Simulation summary

compound, symmetry, case, experimental value, method, remark, result
monoclinic calcium yttrium scandium selenide (CaYSc2Se4), P2/m, "neutral vacant selenium site (next to 1 Ca, 3 Sc and 2 Y), 32-atom supercell", -, r²SCAN, -, DOS within ~0.4 eV of E_F 0.519 states/eV per atom
rhombohedral Co-Sn compound Co3Sn4, R-3m, -, -, HSE, -, calculated electronic band gap 0.00 eV
monoclinic Au-Ga-Al compound Au3GaAl2, P2_1/m, "neutral vacant gold site (next to 3 Al, 3 Au and 3 Ga), vs. pure elements, 24 atoms/cell", -, SevenNet-l3i5 (machine-learned potential), -, formation energy 0.95 eV
tetragonal V-Pd-Ag compound VPd2Ag, P4/mmm, -, -, MACE-MPA-0 (machine-learned potential), -, B_0 128 GPa
MgScAu2, P63/mmc, "neutral Mg vacancy, 32-atom cell", -, GGA-PBEsol, -, DOS within ~0.4 eV of E_F 0.583 states/eV per atom
cubic Mg-Ta-Ru-Co compound MgTaRuCo, F-43m, "neutral vacant tantalum site, 32-atom supercell", -, GGA-PBEsol, -, DOS within ~0.4 eV of E_F 0.608 states/eV per atom
KLaFe2O6, P4/mmm, "neutral O vacancy (site 2 of 3), 40-atom cell", -, r2SCAN+rVV10, -, DOS within ~0.4 eV of E_F 0.189 states/eV per atom; degree of spin polarisation around E_F 1.91 %; net spin magnetic moment per cell 33.74 Bohr magnetons; largest local magnetic moment (spin contribution) 3.586 Bohr magnetons
triclinic Al3As2Sb, P1, -, -, SCAN+rVV10, -, calculated largest energy gap near the Fermi level 1.225 eV; calculated E_LUMO − E_HOMO 1.225 eV
hexagonal Mo-Ru-Ni compound Mo2Ru3Ni (11-20), P-6m2, 5.4 Å thick film, -, r²SCAN, -, magnetic moment 0.29 μB/atom
trigonal WTi2SiC4 (11-20), P3m1, 6.5 Å thick film, -, SOGGA, -, electron affinity (EA) 3.75 eV
monoclinic zirconium vanadium oxide (ZrVO4), C2/m, "neutral vacant zirconium site, 36-atom supercell", -, HSE, -, calculated largest energy gap near the Fermi level 2.280 eV; calculated E_LUMO − E_HOMO 2.280 eV; net spin magnetic moment per cell 2 Bohr magnetons; largest local magnetic moment (spin contribution) 0.783 Bohr magnetons
Ti3Cu, P4/mmm, -, volume = 15.53 Å³/atom (diffraction), r2SCAN+rVV10, -, average volume per atom 15.5 Å³ per atom
hexagonal copper titanium germanide (CuTiGe), P6_3mc, -, -, PET-OMAD-S (machine-learned potential), -, lowest zone-center optical phonon frequency (negative if imaginary) 114.0 cm^-1
monoclinic Ta-Pt-Ni compound Ta2Pt4Ni3 (001), C2/m, 22.6 Å thick film, -, HISS, -, DOS within ~0.2 eV of E_F 0.423 states/eV per atom
cubic Nb-Mo compound Nb3Mo5, Im-3m, "neutral vacant molybdenum site (next to 2 Mo and 6 Nb), 32-site supercell, μ_Nb at the Nb-rich limit", -, GGA-PBEsol, doubtful, formation energy 3.13 eV
rhombohedral sodium terbium sulfide (NaTbS2), R-3m, "neutral vacant terbium site, 28-atom supercell", -, r²SCAN, doubtful, net spin magnetic moment per cell 36.77 Bohr magnetons; largest local magnetic moment (spin contribution) 5.982 Bohr magnetons